Simulation summary

## monoclinic Rb2NdYSe4 (P2/m, monoclinic)
HSE06 hybrid DFT results
remark: 4f levels left out
theoretical E_g (direct): 2.68 eV

## monoclinic NiPd6Au2 (C2/m, monoclinic)
r2SCAN meta-GGA results
net spin moment: 0.29 μB per atom

## rhombohedral YInPo2 (R-3m, rhombohedral)
r2SCAN+rVV10 results
4d-projected electron count per Y site in the occupied bands: 1.8
centre of gravity of the occupied Y 4d states with respect to the Fermi energy: -3.37 eV
5s-projected electron count per In site in the occupied bands: 1.9
centre of gravity of the occupied In 5s states with respect to the Fermi energy: -4.67 eV
5p-projected electron count per In site in the occupied bands: 1.1
centre of gravity of the occupied In 5p states with respect to the Fermi energy: -5.10 eV

## orthorhombic La5AuIn2 (Pbam, orthorhombic)
r2SCAN meta-GGA results
average QTAIM atomic volume of La: 27.9 Å^3
average QTAIM atomic volume of Au: 36.1 Å^3
average QTAIM atomic volume of In: 40.6 Å^3

## ZrTaCu (P4/nmm)
r2SCAN meta-GGA results
EFG tensor eigenvalue V_zz for Zr: 0.65 ×10²¹ V/m²
Zr quadrupolar asymmetry parameter η_Q: 0.00
size of the Zr NMR quadrupolar coupling C_Q: 2.75 MHz
highest ν_NQR(Zr): 0.825 MHz
EFG tensor eigenvalue V_zz for Ta: 17.3 ×10²¹ V/m²
Ta quadrupolar asymmetry parameter η_Q: 0.00

## orthorhombic indium borate (Pnma, orthorhombic)
HSE06 hybrid DFT results
theoretical E_g (direct): 4.68 eV
theoretical band gap with SOC: 4.55 eV
measured: InBO3 (R-3c): band gap 5.4 eV (powder)

## tetragonal chromium(III) fluoride (P4/mbm, tetragonal)
r2SCAN+U results
3d-projected electron count per Cr site in the occupied bands: 3.8
centroid of the occupied Cr 3d PDOS (E_VBM = 0): -2.12 eV
2p-projected electron count per F site in the occupied bands: 5.6
centroid of the occupied F 2p PDOS (E_VBM = 0): -3.73 eV

## orthorhombic RbZn2SbH2 (Cmcm, orthorhombic)
r2SCAN shifted to the HSE06 gap results
index of refraction along a at a wavelength of 589 nm: 2.35
refractive index at 589 nm for light polarized along b: 2.64
refractive index along the c axis at 589 nm: 2.58